Simulation summary

r2SCAN predicts that Ga2AlN3 (I-4m2) (-2.25% biaxial strain in the (110) plane) has a theoretical band gap Eg of 2.98 eV. In experiments on Ga2AlN3 (alloy, P63mc), the band gap is 4.09 eV (film, photoluminescence peak).
r2SCAN predicts that LiNaGeF6 (P312, trigonal) has a D_calc of 3.380 g/cm³, a mean nearest-neighbour (NN) spacing of 1.883 angstrom, a lattice constant a of 5.032 angstrom, a lattice parameter c of 4.852 angstrom and a mean bond length between the Na site and its 6 nearest neighbours of 2.312 angstrom.
PBEsol gives InBiS3 (P21/m, monoclinic) a mean separation ⟨d⟩ between bismuth and its 6 closest neighbors of 2.823 angstrom.
HSE06 predicts that Pd2LaMgLi (I-4m2, tetragonal) (-0.8% uniaxial deformation along [100]) has a mean atomic volume of 20.6 Å³ per atom.
PBEsol gives Sc2WMo (P4mm) a c13 of 59.15 GPa, a c33 of 118.7 GPa, a c44 of 55.53 GPa, a Drude ħω_p (rms average over x, y and z) of 3.749 eV, an intraband plasma energy for polarisation parallel to the basal plane of 4.147 eV and a Drude ħω_p (c-axis component) of 2.790 eV.
rev-vdW-DF2 predicts that h-boron nitride (+0.5% uniaxial deformation along [11-20]) has a lowest optical phonon frequency at Γ (imaginary shown as negative) of 48.81 cm^-1, an isotropic average of the lattice thermal conductivity tensor at room temperature of 247.7 W/m·K, an in-plane (⊥ c) lattice thermal conductivity at room temperature of 368.3 W/m·K, a κph ∥ c at room temperature of 6.416 W/m·K and an isotopically pure lattice thermal conductivity κ_pure at room temperature, averaged over x, y and z of 297.6 W/m·K. As measured, unstrained BN (hexagonal, P63/mmc) has a thermal conductivity of 60 W/(m K) (ceramic), a thermal conductivity of 390 W/(m K) (in the basal plane, 298 K, bulk) and a thermal conductivity of 1.7 W/(m K) (polycrystal, along c, 298 K, pyrolytic BN, textured).
rVV10 gives ErHBr2 (P63/mmc) a spin polarisation near the Fermi level of -91.86 % and a maximum spin magnetic moment on a single atom of 2.779 Bohr magnetons.
r2SCAN predicts that Ag2Ba4AsP (P2/m, monoclinic) has a mean bond length between the Ag site and its 6 nearest neighbours of 3.597 angstrom.